Computed values

1. Ga2NiCo2CuFe2 (P-4m2, No. 115): AM05+SOC magnetic moment 0.90 μB per atom
2. Co13Rh3 (Cmm2, No. 35), +2% biaxial strain in the (010) plane: DFT (r2SCAN) magnetic moment 1.62 μB per atom
3. TaCr3Ag2S8 (R-3m, No. 166), spins up-up-down: DFT (r2SCAN) magnetic moment 0.21 μB per atom
4. Zn2Mn2N (P4/mmm, No. 123): DFT-PBEsol (remark: doubtful) magnetic moment 0.85 μB per atom
5. Co6RhRu3 (P3m1, No. 156), +4.5% uniaxial strain along [1-100], other dimensions held: HSEsol magnetic moment 1.53 μB per atom
6. K2CuTlF6 (Fm-3m): DFT-PBEsol magnetic moment 0.03 μB per atom
7. CoMnGe (P6_3/mmc, No. 194): v2-sregTM magnetic moment 1.06 μB per atom; vs observed: saturation moment per atom = 0.9267 μB (hexagonal Ni2In-type, literature measurement)
8. Pt7Fe2 (Fmmm, No. 69): DFT (LDA) magnetic moment 0.86 μB per atom
9. Sr2Cu2CoO2Se2 (I4/mmm): DFT (r2SCAN) magnetic moment 0.26 μB per atom
10. MoCo4Pt (F-43m), +1% biaxial strain in the (001) plane: DFT (LDA) magnetic moment 0.38 μB per atom
11. GaZnGd (P6_3/mmc, No. 194): PBEsol+SOC magnetic moment 2.40 μB per atom
12. Ag6Au2Mn (P-1, No. 2), +2% uniaxial strain along [100]: DFT-PBEsol magnetic moment 0.47 μB per atom
13. GaIrCa2O6 (C2/m, No. 12): OFR2 magnetic moment 0.19 μB per atom
14. VHf3S2Se6 (P3m1, No. 156): DFT (LDA) magnetic moment 0.09 μB per atom
15. ordered MgMnS1.5Te0.5 (R3m, No. 160): DFT-PBEsol magnetic moment 1.25 μB per atom
16. MnCaAsH (P4/nmm, No. 129), at 15 GPa: DFT (r2SCAN) magnetic moment 0.47 μB per atom
17. Ni2PdCu3Fe6 (P4/mmm, No. 123), -2.25% biaxial strain in the (001) plane: DFT-PBEsol magnetic moment 1.42 μB per atom
18. Pd3Fe (P4/mmm, No. 123): LDA (VWN) magnetic moment 0.00 μB per atom; vs observed: Pd3Fe (Cu3Au type, Pm-3m): saturation moment per atom = 1 μB (approximate value)
19. C16H28CuN2O2 (C2/c), -2.25% biaxial strain in the (100) plane, other dimensions held: Hartree-Fock magnetic moment 0.02 μB per atom
20. ordered Mg0.5Cd0.5CoTe2 (I-4m2, No. 119): hybrid DFT (HSE06) magnetic moment 0.25 μB per atom
21. CrNb2Ti2N5 (R3m, No. 160): DFT (r2SCAN) magnetic moment 0.26 μB per atom
22. Mn2Zr2CSn2 (I4/mmm, No. 139): MS0 magnetic moment 0.93 μB per atom
23. PdPt4FeAs (P4/mmm, No. 123): N12 magnetic moment 0.00 μB per atom
24. Al2CuCo3 (P3m1, No. 156), at 4.5 GPa: optB86b-vdW (remark: doubtful) magnetic moment 0.26 μB per atom
25. InRh2Mn (P4/mmm, No. 123), -1% biaxial strain in the (001) plane: rMS-RPBEl magnetic moment 1.13 μB per atom
26. rambergite (manganous sulfide), at 4.5 GPa: DFT (r2SCAN) (remark: not the ground state) magnetic moment 2.50 μB per atom
27. Co4Pd3Ni3 (P3m1): r2SCAN+rVV10 magnetic moment 1.11 μB per atom
28. Mo2Re2S3Te5 (P3m1), at 0.5 GPa: rVV10 magnetic moment 0.02 μB per atom
29. ZnPt5Fe2 (I4/mmm, No. 139), spins ferromagnetic: DFT (LDA) magnetic moment 0.82 μB per atom
30. VTiO4 (I-4m2, No. 119): PBEsol+SOC magnetic moment 0.16 μB per atom
31. ZnNiFe2C (P4/mmm, No. 123), on the lattice of Fe2NiZnN: AM05 magnetic moment 0.56 μB per atom
32. FeCr2Te4 (C2/m): optB88-vdW magnetic moment 0.89 μB per atom